indium gallium antimonide InGaSb (space group P63/mmc)
functional: hybrid DFT (HSE06)
average DOS within approximately ±0.4 eV of the Fermi level: 0.357 states/eV per atom
largest normal-mode wavenumber at the simulation cell's Brillouin-zone center: 136.0 cm^-1

ordered LaSe0.75S0.25 (space group Pm-3m)
functional: DFT (r2SCAN)
crystal density: 6.166 g/cc
mean NN distance: 3.028 Å
unit cell dimension a: 6.056 Å
avg. NN distance at the La site (6 neighbors): 3.028 Å

Ti-Ag compound Ti3Ag (space group Pm-3n), -2% biaxial strain in the (001) plane
functional: DFT (r2SCAN)
mean atomic volume: 16.3 Å3/atom
observed: unstrained Ti3Ag (P4/mmm): volume = 17.31 Å³/atom (diffraction)

Mo2InC (space group P-6m2)
functional: DFT (PBEsol)
average DOS within approximately ±0.2 eV of the Fermi level: 0.554 states/eV per atom
mean Fermi velocity ⟨v_F⟩: 3.796 10⁵ m/s
free-carrier plasma energy averaged over all directions: 4.380 eV
ab-plane unscreened plasma frequency: 4.853 eV
intraband plasma energy for polarisation parallel to the c axis: 3.232 eV
ρ_0λ averaged over transport directions: 11.23 10⁻¹⁶ Ω m²

manganese phosphide Mn2P (space group P4/nmm)
functional: DFT (PBEsol)
remark: not the ground state
total magnetic moment per atom: 1.26 Bohr magnetons per atom

beryllium cadmium oxide BeCdO2 (space group I-42d), at 3 GPa
functional: SOGGA
computed minimum direct band gap: 1.514 eV

ordered Cd0.2Hg0.8Se (space group I-4)
functional: DFT (PBEsol)
Voigt–Reuss–Hill shear modulus: 14.56 GPa
E_Hill: 39.91 GPa
C11: 67.15 GPa
C12: 41.27 GPa
C13: 46.43 GPa
C33: 61.91 GPa

HfZr2C2N (space group P-3m1)
functional: hybrid DFT (HSE06)
computed energy band gap: 0.00 eV